Calculated properties

According to HSE06, Hf2Ag2ZnF14 (space group C2/m) has a calculated direct gap Eg,dir of 1.374 eV.
At the HSE06+D3 level, C10H4N2S2 (space group P-1) (+1% biaxial strain in the (010) plane, other dimensions held) shows a calculated direct gap Eg,dir of 3.036 eV and a hole effective mass (harmonic mean over directions) of 2.265 m_0.
At the MS2 level, Ba2TlPCl2 (space group P-6m2) (+4.5% biaxial strain in the (0001) plane, other dimensions held) shows a calculated direct gap Eg,dir of 0.588 eV.
According to HSE06+D3, SnBiSe3 (space group R-3) (-1.6% biaxial strain in the (0001) plane) has a calculated direct gap Eg,dir of 0.769 eV, a strain energy of 4.015 meV/atom and a mean in-plane stress (negative in compression) of -1.355 GPa.
At the GW (G0W0@r2SCAN) level, In2SSe2 (space group R3m) (on the lattice of Sb2SSe2) shows a calculated direct gap Eg,dir of 1.350 eV.
At the SCAN0 level, TlGaSSe (space group P63mc) (+1.2% uniaxial strain along [11-20]) shows a calculated direct gap Eg,dir of 1.671 eV.
At the DD-RSH-CAM level, wolframite InTaO4 (space group P2/c) (+1% biaxial strain in the (010) plane) shows a calculated direct gap Eg,dir of 6.325 eV and a 50th-percentile optical transition energy of 10.82 eV.
According to LDA, Hf4SnS7Se3 (space group P3m1) (+2.4% uniaxial strain along [11-20]) has a calculated direct gap Eg,dir of 1.030 eV.
According to HSE06, Zr3Pt2NiSi3 (space group P3m1) has a calculated direct gap Eg,dir of 1.840 eV and a hole effective mass (harmonic mean over directions) of 0.514 m_0.
According to r²SCAN, TiO2 (space group P63/mmc) has a calculated direct gap Eg,dir of 3.775 eV. Experimentally, TiO2 (anatase, I41/amd) has a smallest direct gap of 3.5 eV.
At the HSE06 level, MgZn2O3 (space group P-3m1) shows a calculated direct gap Eg,dir of 3.321 eV. Measurements on MgZn2O3 (alloy, P63mc) find a band gap of 3.99 eV (film, optical transmission).
At the HSE12s level, Ta3N5 (space group Cmcm) (-3% uniaxial strain along [001]) shows a calculated direct gap Eg,dir of 2.461 eV.
At the r2SCANh level, Sc2Bi2Sb2Se9 (space group Cm) shows a calculated direct gap Eg,dir of 1.512 eV.
At the HSE06 level, La2Hf2O5Se2 (space group I4/mmm) shows a calculated direct gap Eg,dir of 2.818 eV.
According to HSE06+D3, C10H4Cl2N4Te4 (space group P21/c) has a calculated direct gap Eg,dir of 1.631 eV and a hole effective mass (harmonic mean over directions) of 1.631 m_0.
At the HSE06 level, InSbSSe2 (space group P3m1) shows a calculated direct gap Eg,dir of 0.908 eV.
According to GW (G0W0@HSE06), MgLa2TiO6 (space group R-3) has a calculated direct gap Eg,dir of 5.828 eV.
At the HSE06 level, B2Al3N4P (space group I-4m2) shows a calculated direct gap Eg,dir of 2.167 eV.
According to HSE06+D3, GaBr2I (space group C2/m) has a calculated direct gap Eg,dir of 2.992 eV, an arithmetic mean of the Voigt and Reuss shear moduli of 6.85 GPa, a Young's modulus (Voigt–Reuss–Hill average) of 17.70 GPa and a Poisson's ratio νH in the Hill approximation of 0.293.
According to r2SCAN+rVV10, ordered HfS1.5Te0.5 (space group C2/m) (+2% uniaxial strain along [010]) has a calculated direct gap Eg,dir of 0.573 eV.
At the HSE06 level, SiSe2 (space group P21/c) (-3% uniaxial strain along [010]) shows a calculated direct gap Eg,dir of 3.218 eV, a strain energy of 1.423 meV/atom and a σ (uniaxial, tension positive) of -0.576 GPa.
At the PBEsol level, YOF (space group P63/mmc) shows a calculated direct gap Eg,dir of 4.011 eV. When YOF (R-3m) is measured, the band gap is 7.2 eV (powder).
According to N12-SX, Kr (space group Fm-3m) has a calculated direct gap Eg,dir of 8.523 eV. In the lab, Kr (solid, Fm-3m) shows a band gap of 11.6 eV (single crystal).
According to rev-vdW-DF2, W2Mo2Se3Te5 (space group Cm) (at 2 GPa) has a calculated direct gap Eg,dir of 0.929 eV.